Au4OS (#215); MACE-MPA-0 (machine-learned potential); elastic stiffness c11: 70.03 GPa; elastic stiffness c12: 65.79 GPa; elastic stiffness c44: -1.12 GPa
SiC (#194), at 8 GPa; rev-vdW-DF2; (V − V0)/V0: -13.93 %
rock-salt HfN (#225); optB88-vdW; atomic volume: 11.5 Å3/atom [measured: volume 11.53 Å³/atom (diffraction)]
osbornite (TiN), -1.5% biaxial strain in the (001) plane; MEAM (force field); strain energy Es: 9.812 meV/atom; mean in-plane stress σ∥ (positive = tensile): -11.29 GPa